{"formula": "SnGe2 (tin germanide)", "sg": "Cm, No. 8", "case": "indium substitutional on tin (next to 1 Ge and 3 Sn), substituted fraction x = 1/12", "xc": "r²SCAN", "remark": "doubtful: the average over energy may be far from the value at the Fermi level itself, and can even change the other way", "density of states within about 0.4 eV of the Fermi level [states/eV per atom]": 0.091}
{"formula": "CsRbHOCl", "sg": "Cm, No. 8", "case": "(010) facet, 10.8 Å thin film", "xc": "MACE-MPA-0 (machine-learned potential)", "remark": "doubtful", "surface energy [J/m²]": 0.38}
{"formula": "Ag3Al5 intermetallic", "sg": "P2/m, No. 10", "case": "neutral antisite aluminum on the silver sublattice (next to 5 Ag and 7 Al), 32-atom supercell", "xc": "r²SCAN+rVV10", "density of states within about 0.4 eV of the Fermi level [states/eV per atom]": 0.290}
{"formula": "orthorhombic AgCNS", "sg": "Pnnm", "case": "Co substituting for Ag, 1 in 8", "xc": "TPSSh", "calculated widest gap near the Fermi level [eV]": 2.081, "calculated gap between filled and empty levels [eV]": 2.081, "net spin moment of the cell [μB]": 2, "largest spin moment on one atom [μB]": 1.849, "lab value": "AgCNS (C2/c): band gap = 3.4 eV (powder, nanostructure, diffuse reflectance)"}
{"formula": "MoWVReS8", "sg": "Cm, No. 8", "xc": "DSH", "calculated band gap [eV]": 1.04}
{"formula": "Ti2GeO6", "sg": "P42/mnm", "case": "(001) surface, 4.4 Å film", "xc": "HSE06", "calculated smallest direct gap [eV]": 2.942}
{"formula": "Pt2PdNi6 intermetallic", "sg": "P42/mnm, No. 136", "xc": "r²SCAN", "net moment [μB per atom]": 0.65}
{"formula": "In3BiTe (indium bismuth telluride)", "sg": "P21/m, No. 11", "case": "(010) facet, 7.1 Å thin film", "xc": "vdW-DF-cx", "remark": "doubtful", "work function [eV]": 3.88}
{"formula": "rock-salt gallium monotelluride", "sg": "Fm-3m, No. 225", "case": "platinum substitutional on gallium, substituted fraction x = 1/27", "xc": "r²SCAN", "lattice constant a [Å]": 5.858, "mean distance from the doped site to its 6 nearest neighbours [Å]": 2.763, "change in volume per atom [%]": -0.499}
{"formula": "Mg2Au2Ag3 intermetallic", "sg": "C2/m, No. 12", "case": "(100) facet, 4.4 Å thin film", "xc": "r²SCAN", "work function [eV]": 3.77}
{"formula": "LaScAu4In2 intermetallic", "sg": "R-3m, No. 166", "case": "cadmium substitutional on gold (14-fold site), substituted fraction x = 1/16", "xc": "r²SCAN+SOC", "substitution energy [eV]": 0.62}
{"formula": "TaMoN", "sg": "P4/nmm", "case": "Sb substituting for Mo, 25% Sb", "xc": "r²SCAN", "density of states within about 0.4 eV of the Fermi level [states/eV per atom]": 0.370}